{"compound": "FePd3", "space_group": "Pmmn, #59", "method": "MEAM (force field)", "shear modulus (VRH average) [GPa]": 46.01, "Young's modulus (Voigt–Reuss–Hill average) [GPa]": 126.7, "energy relative to the Pm-3m phase [meV/atom]": 34.07, "Poisson's ratio (Hill)": 0.376, "longitudinal sound speed in the polycrystalline material [km/s]": 4.608, "S-wave velocity of the polycrystalline material [km/s]": 2.052}
{"compound": "Ru2ScNaO6", "space_group": "I-42m, #121", "method": "GGA-PBEsol", "ΔH_f [eV per atom]": -1.65}
{"compound": "BiCuPCl", "space_group": "Pmn21, #31", "method": "GGA-PBEsol", "shear modulus (VRH average) [GPa]": 19.63, "Young's modulus (Voigt–Reuss–Hill average) [GPa]": 51.57, "Poisson's ratio (Hill)": 0.314, "longitudinal sound speed in the polycrystalline material [km/s]": 3.366, "S-wave velocity of the polycrystalline material [km/s]": 1.754}
{"compound": "AgTi", "space_group": "P4/nmm, #129", "system": "on the lattice of TiCu", "method": "r²SCAN", "theoretical bandgap [eV]": 0.00}
{"compound": "Al4Ga4NP7", "space_group": "Cm, #8", "method": "PET-OMAD-S (machine-learned potential)", "bulk modulus K [GPa]": 86}
{"compound": "ZrTaWSi6", "space_group": "P2", "system": "+0.75% uniaxial strain along [010]", "method": "GGA-PBE", "D(E) averaged from about 0.2 eV below to about 0.2 eV above E_F [states/eV per atom]": 0.305}
{"compound": "AlGa3N4", "space_group": "C2/m, #12", "system": "on the lattice of Sc3AlN4", "method": "GLLB-SC", "directional harmonic mean hole mass ⟨1/m_h*⟩⁻¹ [m0]": 0.887}
{"compound": "RuAl", "space_group": "Pm-3m", "system": "on the lattice of NiAl", "method": "GGA-PBE", "D(E) averaged from about 0.2 eV below to about 0.2 eV above E_F [states/eV per atom]": 0.685}
{"compound": "ZnCuO2", "space_group": "P3m1, #156", "system": "at 12 GPa", "method": "GGA-PBEsol", "volume per atom [Å³ per atom]": 10.7}
{"compound": "CdCl2", "space_group": "R-3m, #166", "system": "+1.5% biaxial strain in the (0001) plane", "method": "rev-vdW-DF2", "strain energy [meV/atom]": 1.709, "average in-plane stress (tensile positive) [GPa]": 0.938}
{"compound": "TlGeVO5", "space_group": "C2/c", "method": "PBE+U", "largest local spin magnetic moment μ_spin [μ_B]": 1.090}
{"compound": "Cr2ZrHf2N5", "space_group": "I4/mmm, #139", "method": "WC", "magnetization M [μB/atom]": 0.54}
{"compound": "L10 PtCo", "space_group": "P4/mmm, #123", "system": "spins alternating (100) planes", "method": "rSCAN", "remark": "doubtful: it includes the strain energy of another functional's geometry", "energy relative to the ferromagnetically initialized state [meV per Co atom]": 63.38}
{"compound": "CrTaO4", "space_group": "Cmmm", "system": "-1% biaxial strain in the (001) plane", "method": "GGA-PBE", "lowest zone-center optical phonon frequency (negative if imaginary) [cm⁻¹]": 45.08}
{"compound": "wurtzite CdS", "system": "-0.8% biaxial strain in the (0001) plane", "method": "GGA-PBE", "remark": "without LO-TO splitting", "highest-frequency Γ mode without LO–TO splitting [cm⁻¹]": 284, "experiment": "CdS (F-43m): highest zone-centre phonon = 246 cm⁻¹ (film, 4.1 nm, 100 K, in situ resonant Raman)"}
{"compound": "SnBi2S6", "space_group": "R3", "system": "-1% biaxial strain in the (0001) plane", "method": "PBE+D3(BJ)", "strain component in the direction normal to (0001) [%]": 0.622}
{"compound": "ZnMgSiO4", "space_group": "C2/m, #12", "method": "r²SCAN", "cell parameter a [angstrom]": 10.28, "unit cell dimension b [angstrom]": 5.944, "unit-cell edge length c [angstrom]": 4.807, "ρ [g/cm^3]": 4.112, "average nearest-neighbor distance [angstrom]": 1.770, "β (conventional cell) [°]": 90.01}
{"compound": "Ge3Si", "space_group": "P3m1, #156", "system": "-0.75% biaxial strain in the (0001) plane", "method": "GGA-PBEsol", "remark": "without LO-TO splitting", "highest-frequency Γ mode without LO–TO splitting [cm⁻¹]": 403}
{"compound": "PdAu", "space_group": "R-3m", "method": "GGA-PBEsol", "lowest zone-center optical phonon frequency (negative if imaginary) [cm⁻¹]": 85.47}
{"compound": "WNbSe4", "system": "freestanding sheet", "method": "WC", "D(E) averaged from about 0.2 eV below to about 0.2 eV above E_F [states/eV per atom]": 0.591}
{"compound": "Mg2GaAlIn2O8", "space_group": "Pm, #6", "system": "+1% uniaxial strain along [001]", "method": "DFT-LDA", "theoretical direct gap E_g,dir [eV]": 2.069}
{"compound": "NiO2", "system": "freestanding sheet", "method": "WC", "remark": "without LO-TO splitting", "highest-frequency Γ mode without LO–TO splitting [cm⁻¹]": 657}
{"compound": "CdAuPdPt", "space_group": "P2/m, #10", "system": "+3% biaxial strain in the (001) plane, other dimensions held", "method": "PW91", "D(E) averaged from about 0.2 eV below to about 0.2 eV above E_F [states/eV per atom]": 0.521, "average electron speed at the Fermi level [10⁵ m/s]": 5.626}
{"compound": "CrNb3Ti2N6", "space_group": "P3m1, #156", "method": "WC", "D(E) averaged from about 0.4 eV below to about 0.4 eV above E_F [states/eV per atom]": 0.416, "near-E_F spin polarization [%]": -1.79, "largest local spin magnetic moment μ_spin [μ_B]": 2.177}
{"compound": "AuSn", "space_group": "P63/mmc, #194", "method": "MACE-MPA-0 (machine-learned potential)", "ΔH_f [eV per atom]": -0.07, "experiment": "formation enthalpy = -30.5 kJ/mol (at 273 K, by metal solution calorimetry)"}
{"compound": "ScLa3C", "space_group": "Pm-3m, #221", "method": "PET-MAD-S 1.6 (machine-learned potential)", "remark": "without LO-TO splitting", "highest-frequency Γ mode without LO–TO splitting [cm⁻¹]": 171}
{"compound": "thortveitite-type In2Si2O7", "system": "at 12 GPa", "method": "HSE06@PBE", "theoretical direct gap E_g,dir [eV]": 5.188}
{"compound": "MgAuF3", "space_group": "Pm-3m", "method": "PET-MAD-S 1.6 (machine-learned potential)", "volume per atom [Å³ per atom]": 12.2}
{"compound": "TaVSe5", "space_group": "I4mm", "method": "WC", "magnetization M [μB/atom]": 0.00}
{"compound": "Pb4SiGe5", "space_group": "Imm2", "method": "PET-OMAD-S (machine-learned potential)", "remark": "without LO-TO splitting", "highest-frequency Γ mode without LO–TO splitting [cm⁻¹]": 308}
{"compound": "tetragonal BaO2", "space_group": "I4/mmm, #139", "system": "+3% uniaxial strain along [110], other dimensions held", "method": "GGA-PBE", "theoretical bandgap [eV]": 2.25}
{"compound": "ZrCaO2I2", "space_group": "P4mm, #99", "system": "at 2 GPa", "method": "PBE+D3(BJ)", "CBM effective mass [m0]": 0.75}